crystal & symmetry & case & functional & volume per atom [Å3/atom] & observed \\
\hline
C12H8AgN5O3 & C2 & at 1 GPa & rVV10 & 10 & C12H8AgN5O3 (C2) at ambient pressure: volume = 11.46 Å³/atom (293 K, diffraction) \\
Be4Mg2SeTe5 & Cm & - & PET-OMAD-S (machine-learned potential) & 25 & - \\
Ni$_2$CoRu$_5$ & I4/mmm, tetragonal & at 16 GPa & r²SCAN & 12 & - \\
Al$_2$Cu$_2$IrRu & Fmm2, orthorhombic & - & r2SCAN+SOC & 13 & - \\
MoHfZrN$_3$ & I4mm, tetragonal & - & MACE-MPA-0 (machine-learned potential) & 12 & - \\
Ag$_5$Pd$_4$ & Immm, orthorhombic & - & HSE06 & 16 & - \\
Cu$_2$Ni$_9$Fe & P4/mmm, tetragonal & +1.2% uniaxial strain along [001] & PBEsol & 11 & - \\
Pb3STe2 & P-3m1 & - & r2SCAN+rVV10 & 31 & - \\
Ti$_2$CN & C2/m, monoclinic & -3% uniaxial strain along [100] & PBEsol & 9 & - \\
In7Te10 & R32 & at 4.5 GPa & r²SCAN & 32 & In7Te10 (R32) at ambient pressure: volume = 35.52 Å³/atom (diffraction) \\
OCl$_2$ & I4$_1$/amd, tetragonal & at 2 GPa & r2SCAN+D3(BJ) & 19 & - \\
AlCuAu$_2$Te$_4$ & Aem2, orthorhombic & at 1 GPa & PET-OMat-S (machine-learned potential) & 29 & - \\
In$_2$Pd$_2$Au$_7$ & Immm, orthorhombic & - & r²SCAN & 18 & - \\
AlCo$_4$Mn$_2$Si & R$\bar{3}$m, rhombohedral & - & PBEsol & 11 & - \\
Al$_5$Cu$_3$ & C2/m, monoclinic & at 4 GPa & PBEsol & 14 & - \\
SnAlCo$_2$ & I4/mmm, tetragonal & - & PET-OMat-S (machine-learned potential) & 14 & - \\
MgB$_4$ & Pnma, orthorhombic & +1.2% biaxial strain in the (001) plane & PBEsol & 9 & unstrained MgB4 (Pnma): volume = 9.04 Å³/atom (diffraction) \\
MgBa$_2$S$_2$Br$_2$ & I4/mmm, tetragonal & - & LDA & 27 & - \\
MoP$_2$ & Cmc2$_1$, orthorhombic & at 6 GPa & HISS & 14 & - \\
Al$_2$NiCo & Pmma, orthorhombic & +2% biaxial strain in the (010) plane & PET-OMat-S (machine-learned potential) & 12 & - \\
In$_2$S$_2$Te & R3m, rhombohedral & - & r2SCAN+D3(BJ) & 25 & - \\
Al$_4$Nb$_2$Nd & I4/mmm, tetragonal & - & PET-OMat-S (machine-learned potential) & 19 & - \\
CrNaSe$_2$ & P$\bar{3}$m1, trigonal & at 3 GPa & optPBE-vdW & 20 & CrNaSe2 (R-3m) at ambient pressure: volume = 20.50 Å³/atom (300 K, diffraction) \\
AlIn$_2$NSb$_2$ & F222, orthorhombic & - & PET-OMAD-S (machine-learned potential) & 21 & - \\